compound, symmetry, case, functional, result, measured
In2GaNAs2, P3m1, -, PBE, volume 23 Å³/atom, -
BiScAl2O6, P21/c, -, PBEsol, density 5.652 g/cc; average distance from each atom to its closest neighbor 1.848 Å; lattice constant a 5.201 Å; b-axis lattice constant 5.236 Å; unit cell dimension c 9.965 Å; β (conventional cell) 119.0 deg, -
In4Ga2As3Sb3, Amm2, -, r2SCAN, density of states N(E) averaged over approximately EF ± 0.4 eV 0.272 states/eV per atom, -
ScSb3Se2Te4, R3m, -, LDA, volume 29 Å³/atom, -
GaGeSbTe4, I-4m2, lattice parameters set to ScGeSbTe4 values, PBEsol, average distance from each atom to its closest neighbor 2.934 Å; average distance from the Ga site to its 6 nearest neighbors 2.942 Å, -
Ga2TeSe, P-6m2, under an applied pressure of 8 GPa, optB86b-vdW, calculated energy band gap 0.0 eV, "GaTe0.5Se0.5 (alloy, monoclinic, C2/m): band gap 1.8 eV (nanostructure, photoluminescence)"
Sr2HfTiO6, I4/m, -, MACE-MPA-0+D3(BJ) (machine-learned potential), lowest zone-center optical phonon frequency (negative if imaginary) -37.18 cm-1, -
Nb2TiC, P63/mmc, -, PBE, density of states N(E) averaged over approximately EF ± 0.2 eV 1.180 states/eV per atom, -